CaCu2O4 (I41/a)
functional: r²SCAN, quasi-harmonic to first order
r2SCAN-calculated average linear thermal expansivity at T = 300 K: 8.8 ×10⁻⁶ K⁻¹
mean linear CTE (300–1000 K, r2SCAN): 10.5 ×10⁻⁶ K⁻¹
r2SCAN-calculated mean Grüneisen constant at 300 K: 1.13
isochoric temperature derivative of pressure at 300 K from r2SCAN: 3.21 MPa/K
r2SCAN a-axis CTE at 300 K: 11.4 ×10⁻⁶ K⁻¹
coefficient of thermal expansion α_b in the b direction at 300 K calculated with r2SCAN: 11.4 ×10⁻⁶ K⁻¹

chalcopyrite BCuSe2
functional: an independent-particle absorption spectrum (r²SCAN, shifted to HSE06's gap)
photovoltaic efficiency limit for an absorber thickness of 50 nm: 1.4 %
calculated absorption onset offset E_onset − E_g: 0.66 eV

CrHfSi (Pnma)
functional: DFT (r2SCAN)
principal plasma energy ratio ħω_p,mid/ħω_p,max: 0.35
solar-weighted absorptance of a planar surface: 46 %
luminous transmittance in daylight (200 nm film): 0.00 %
−Re(ε)/Im(ε) at a wavelength of 555 nm: 0.00
reflectivity at 555 nm: 49 %
555 nm reflectivity contrast between light polarizations: 9 points

Mn2Ni15Y2 (R-3m)
functional: DFT (r2SCAN)
maximum local moment m_max: 3.66 μ_B
net magnetization: 0.73 T
absolute DOS spin polarization at E_F: 64 %
FM stabilisation energy against the most favourable competing order: 8 meV per magnetic atom

chalcopyrite silver gallium diselenide, carriers: holes, per-atom: 0.1
functional: DFT (r2SCAN)
superconducting T_c at 0.1 holes/atom (r2SCAN): 0.2 K
anisotropic T_c at a doping of 0.1 holes per atom (r2SCAN): 0.3 K
r2SCAN λ_ep at a hole doping of 0.1 h⁺/atom: 0.38
Allen–Dynes log-average phonon frequency (0.1 holes/atom, r2SCAN): 8.2 meV

shandite-type Co3S2Sn2
functional: DFT (r2SCAN)
remark: the magnetic order is undecided
net spin moment: 0.14 Bohr magnetons per atom
expt.: saturation moment per atom = 0.12 μB (shandite, single crystal, 5 K, VSM hysteresis loop with fit)

O20Sn7Ti3 (Cmmm)
functional: DFT (r2SCAN)
elastic shear modulus: 104 GPa
elastic modulus: 268 GPa

AsFeTi (P-62m)
functional: r²SCAN+DMFT at 600 K with no U on the anions and a fixed double counting
T_vis of a 10 nm metal film from DMFT: 26 %
calculated paramagnetic-state gap in the dynamical mean-field theory calculation of optical properties: 0.0 eV
DMFT optical conductivity integrated up to 0.5 eV, normalized to the band-structure value: 81 %
DMFT absorption coefficient at 5000 nm: 19.0 per μm
DMFT-calculated reflectivity R at λ = 5000 nm: 77 %
solar-weighted absorptance of a smooth, flat surface from dynamical mean-field theory: 43.9 %